Simulation summary

## ZrRhP (space group F-43m)
r2SCAN results
cell parameter a: 5.960 Å
crystallographic density D_x: 7.062 g cm⁻³
mean NN distance: 2.581 Å
mean interatomic distance between phosphorus and its 4 nearest neighbouring atoms: 2.581 Å

## SnIn (space group P4/mmm)
PBEsol results
cell parameter a: 3.181 Å
lattice constant c: 5.160 Å
crystallographic density D_x: 7.425 g cm⁻³
mean NN distance: 3.181 Å
shortest bond length from Sn to its first coordination sphere: 3.181 Å
maximum distance from Sn to its first-shell neighbors: 3.423 Å

## K3ClBr2 (space group P-3m1), at 1 GPa
r2SCAN results
cell parameter a: 4.518 Å
lattice constant c: 11.07 Å
crystallographic density D_x: 2.651 g cm⁻³
mean NN distance: 3.179 Å
shortest bond length from Cl to its first coordination sphere: 3.126 Å
maximum distance from Cl to its first-shell neighbors: 3.126 Å

## Pt2CsFr3H4 (space group Amm2), (100) in-plane biaxial strain of -1.5%
HSE06 results
cell parameter a: 6.447 Å
lattice constant b: 6.324 Å
lattice constant c: 13.47 Å
crystallographic density D_x: 7.230 g cm⁻³
mean NN distance: 2.266 Å
shortest bond length from Fr to its first coordination sphere: 3.166 Å

## SnNaAs (space group P3m1)
r2SCAN results
cell parameter a: 4.014 Å
lattice constant c: 5.917 Å
crystallographic density D_x: 4.356 g cm⁻³
mean NN distance: 2.804 Å

## trigonal Se (space group P3121), +1.5% biaxial strain in the (0001) plane
r2SCAN+D3(BJ) results
cell parameter a: 4.381 Å
lattice constant c: 4.990 Å
crystallographic density D_x: 4.743 g cm⁻³
mean NN distance: 2.379 Å
shortest bond length from Se to its first coordination sphere: 2.379 Å
maximum distance from Se to its first-shell neighbors: 2.379 Å
lab value: unstrained Se (hexagonal-rhombohedral, P3121): density 4.792 g/cm³ (293 K); unstrained Se (trigonal chain structure, P3121): a = 4.368, c = 4.958 Å (x-ray diffraction)

## GaRhMg (space group P-62m)
PBEsol results
cell parameter a: 6.553 Å
lattice constant c: 3.884 Å
crystallographic density D_x: 6.793 g cm⁻³
mean NN distance: 2.575 Å

## ZnIr2V (space group P4/mmm), at 8 GPa
r2SCAN results
cell parameter a: 2.802 Å
lattice constant c: 6.757 Å
crystallographic density D_x: 15.67 g cm⁻³
mean NN distance: 2.590 Å
shortest bond length from Zn to its first coordination sphere: 2.632 Å
maximum distance from Zn to its first-shell neighbors: 2.802 Å

## 4H-SnS2, at 6 GPa
r2SCAN+D3(BJ) results
cell parameter a: 3.588 Å
lattice constant c: 10.92 Å
crystallographic density D_x: 4.987 g cm⁻³
mean NN distance: 2.534 Å
shortest bond length from S to its first coordination sphere: 2.533 Å
maximum distance from S to its first-shell neighbors: 2.537 Å
lab value: SnS2 (C27 polytype, P63mc) at ambient pressure: a = 3.649 Å; SnS2 (α) at ambient pressure: density 4.5 g/cm³

## thortveitite-type In2Si2O7, -1.6% [010] uniaxial strain
r2SCAN results
cell parameter a: 6.667 Å
lattice constant b: 8.496 Å
lattice constant c: 4.740 Å
crystallographic density D_x: 5.040 g cm⁻³
mean NN distance: 1.713 Å
shortest bond length from In to its first coordination sphere: 2.115 Å
lab value: In2Si2O7 (C2/m): a = 6.626, b = 8.604, c = 4.707 Å (single crystal, 300 K, single-crystal X-ray diffraction, on the paper's own axes); unstrained In2Si2O7 (C2/m): density 5112 kg/m³

## Ni5GeSi (space group P4/mmm)
r2SCAN results
cell parameter a: 3.618 Å
lattice constant c: 6.135 Å
crystallographic density D_x: 8.150 g cm⁻³
mean NN distance: 2.327 Å

## B2 ZnY, at 2 GPa
PBEsol results
cell parameter a: 3.486 Å
crystallographic density D_x: 6.048 g cm⁻³
mean NN distance: 3.019 Å
shortest bond length from Zn to its first coordination sphere: 3.019 Å
maximum distance from Zn to its first-shell neighbors: 3.019 Å
volume change: -2.847 %
lab value: ZnY (Pm-3m) at ambient pressure: a = 3.577 Å

## GeC2N2S2 (space group P-1)
r2SCAN+rVV10 results
remark: doubtful: two programs disagree under rVV10
cell parameter a: 4.602 Å

## Rb3CsTe2 (space group P-4m2)
HSE06 results
cell parameter a: 6.127 Å
lattice constant c: 8.665 Å
crystallographic density D_x: 3.290 g cm⁻³
mean NN distance: 3.741 Å
mean interatomic distance between tellurium and its 8 nearest neighbouring atoms: 3.752 Å

## PdNiVTi5 (space group Pmm2)
r2SCAN results
cell parameter a: 4.945 Å
lattice constant b: 4.961 Å
lattice constant c: 4.890 Å
crystallographic density D_x: 6.304 g cm⁻³
mean NN distance: 2.487 Å
shortest bond length from Ti to its first coordination sphere: 2.394 Å

## AlPd2Pt (space group Fmmm)
r2SCAN results
cell parameter a: 7.552 Å
lattice constant b: 7.719 Å
lattice constant c: 8.033 Å
crystallographic density D_x: 12.34 g cm⁻³
mean NN distance: 2.559 Å

## Al2TlIn2Sb5 (space group Imm2), at 6 GPa
r2SCAN results
cell parameter a: 4.397 Å
lattice constant b: 21.98 Å
lattice constant c: 6.188 Å
crystallographic density D_x: 6.091 g cm⁻³
mean NN distance: 2.651 Å
shortest bond length from Sb to its first coordination sphere: 2.585 Å

## Mo2Ti3 (space group R-3m)
r2SCAN results
cell parameter a: 4.493 Å
lattice constant c: 13.89 Å
crystallographic density D_x: 6.880 g cm⁻³
mean NN distance: 2.641 Å

## B5N2P2As (space group I-4m2)
r2SCAN results
cell parameter a: 3.008 Å
lattice constant c: 21.31 Å
crystallographic density D_x: 3.772 g cm⁻³
mean NN distance: 1.804 Å
shortest bond length from B to its first coordination sphere: 1.726 Å
maximum distance from B to its first-shell neighbors: 1.910 Å

## VGe2 (space group I4/mmm)
r2SCAN results
cell parameter a: 3.259 Å
lattice constant c: 8.177 Å
crystallographic density D_x: 7.502 g cm⁻³
mean NN distance: 2.638 Å
shortest bond length from V to its first coordination sphere: 2.653 Å
maximum distance from V to its first-shell neighbors: 2.773 Å

## scheelite-type MoBaO4
r2SCAN results
cell parameter a: 5.616 Å
lattice constant c: 12.76 Å
crystallographic density D_x: 4.908 g cm⁻³
mean NN distance: 1.935 Å
shortest bond length from Ba to its first coordination sphere: 2.750 Å
maximum distance from Ba to its first-shell neighbors: 2.788 Å
lab value: a = 5.56, c = 12.76 Å (scheelite), density 4.975 g/cm³ (298 K)

## GaSn2CuO4 (space group C2/m)
HSE06 results
cell parameter a: 11.91 Å
lattice constant b: 3.239 Å
lattice constant c: 6.143 Å
crystallographic density D_x: 6.271 g cm⁻³
mean NN distance: 1.957 Å
conventional unit-cell parameter β: 103.8 deg

## Sc2Ir3Zn (space group P-3m1)
r2SCAN results
cell parameter a: 4.458 Å
lattice constant c: 5.397 Å
crystallographic density D_x: 13.09 g cm⁻³
mean NN distance: 2.664 Å

## Zn5S2Se3 (space group Imm2), -2.4% uniaxial strain along [010]
r2SCAN results
cell parameter a: 3.926 Å
lattice constant b: 19.17 Å
lattice constant c: 5.631 Å
crystallographic density D_x: 4.921 g cm⁻³
mean NN distance: 2.363 Å
shortest bond length from S to its first coordination sphere: 2.321 Å